{"compound": "Cu3AgZn", "space_group": "C2/c", "method": "PET-OMat-S (machine-learned potential)", "formation energy [eV/atom]": 0.0}
{"compound": "RbBaTeF", "space_group": "P4/nmm", "method": "AM05", "remark": "doubtful: it includes the strain energy of another functional's geometry", "formation energy [eV/atom]": -2.1}
{"compound": "PdIr3GeSi3", "space_group": "R3", "method": "r2SCAN-L", "formation energy [eV/atom]": -0.3}
{"compound": "Zr2CdC", "space_group": "P63/mmc", "method": "BEEF-vdW", "formation energy [eV/atom]": -0.6}
{"compound": "CsAlTe2", "space_group": "C2/c", "method": "AM05", "formation energy [eV/atom]": -0.8}
{"compound": "Hf2ZrPbO8", "space_group": "P-42m", "method": "mBEEF", "formation energy [eV/atom]": -3.0}
{"compound": "PbTa5C3Ge3", "space_group": "P3m1", "method": "LDA", "remark": "doubtful: it includes the strain energy of another functional's geometry", "formation energy [eV/atom]": 0.3}
{"compound": "TiCoIrCu", "space_group": "P4_222", "method": "PET-OMat-S (machine-learned potential)", "formation energy [eV/atom]": -0.3}
{"compound": "Mg3Y3PtCoAl", "space_group": "P-6", "method": "WC", "remark": "doubtful: it includes the strain energy of another functional's geometry", "formation energy [eV/atom]": -0.4}
{"compound": "CoCu15", "space_group": "P-6m2", "method": "SevenNet-0 (machine-learned potential)", "formation energy [eV/atom]": 0.0}
{"compound": "anti-rutile dititanium nitride", "method": "RPA@r2SCAN", "formation energy [eV/atom]": -1.3, "measured": "formation enthalpy = -397.4 kJ/mol, or -1.373 eV/atom (handbook value quoted as experimental)"}
{"compound": "PdPtAuZn", "space_group": "I4/mmm", "method": "AM05", "formation energy [eV/atom]": -0.3}
{"compound": "HgCd5Se3Te3", "space_group": "Pm", "method": "WC", "formation energy [eV/atom]": -0.3}
{"compound": "Li3MgMo2Pd18", "space_group": "I4mm", "method": "SevenNet-0 (machine-learned potential)", "formation energy [eV/atom]": -0.3}
{"compound": "Ni2Co3RuSi4", "space_group": "Fmm2", "method": "r2SCAN", "formation energy [eV/atom]": -0.3}
{"compound": "CuFe2Se4", "space_group": "C2/m", "method": "r2SCAN", "remark": "doubtful", "formation energy [eV/atom]": -0.2}